Simulation summary

tetragonal TiCo2Ni [P4/mmm, No. 123], -0.8% (100) biaxial strain
functional: r2SCAN
remark: doubtful
magnetic moment: 0.5 μ_B/atom

rutile NiF2, under biaxial strain of +2.4% in the (001) plane, other dimensions fixed
functional: LAK
maximum atom-resolved spin moment: 1.765 Bohr magnetons
measured: unstrained NiF2 (rutile, P42/mnm): ordered moment 2 μB (for Ni)

orthorhombic SnWO5 [Pmn2_1, No. 31]
functional: LDA
heat of formation: -2.1 eV per atom

rhombohedral InAl3O6 [R32, No. 155], ordered R3 structure with 38% unlike-atom pairs
functional: PBE
calculated energy band gap: 3.5 eV

orthorhombic SiO2 [Ima2, No. 46], +1% (001) biaxial strain
functional: PBEsol
calculated energy band gap: 5.7 eV
measured: unstrained SiO2 (amorphous, fused silica): band gap 9.0 eV (298 K)

tetragonal CuInTe2 [P4/mmm, No. 123]
functional: PBE
remark: doubtful: it includes the strain energy of another functional's geometry
relative energy E_rel (reference: I-42d structure): 244.8 meV atom⁻¹

trigonal ZnGeN2 [P3m1, No. 156], under biaxial strain of +2.25% in the (0001) plane, other dimensions fixed
functional: PET-OMat-S+D3(BJ) (machine-learned potential)
remark: without LO-TO splitting
ω_max(Γ): 725 cm^-1
measured: unstrained ZnGeN2 (Pna21): highest zone-centre phonon 785.9 cm⁻¹ (single crystal, polarized micro-Raman)

CsCl-type CsAu, under uniaxial strain of +1.2% in the [001] direction
functional: PBE+D4
volume per atom: 40 Å³ per atom
measured: unstrained CsAu (Pm-3m): volume 38.71 Å³/atom (diffraction)

hexagonal Mn3Pt [P6_3/mmc, No. 194], under uniaxial strain of +3% in the [1-100] direction
functional: revPBE
calculated energy band gap: 0.0 eV
measured: unstrained Mn3Pt (cubic L1_2, Pm-3m): band gap 0 eV (metallic, no gap)

Mo2SSe3, sheet, +0.75% biaxial strain in its plane
functional: Stillinger-Weber (force field)
lowest q = 0 optical phonon frequency ν_opt (minus sign if imaginary): 123.6 cm^-1

orthorhombic Co4Pt3Pd [Pmmm, No. 47], pressurized to 8 GPa
functional: PBEsol
density of states N(E) averaged over approximately EF ± 0.2 eV: 1.086 states/eV per atom
spin polarization near EF: -61.12 %
maximum atom-resolved spin moment: 1.781 Bohr magnetons

WMoCo6 [P-6m2], -0.8% biaxial strain in the (11-20) plane
functional: PET-OMat-S (machine-learned potential)
volume per atom: 11 Å³ per atom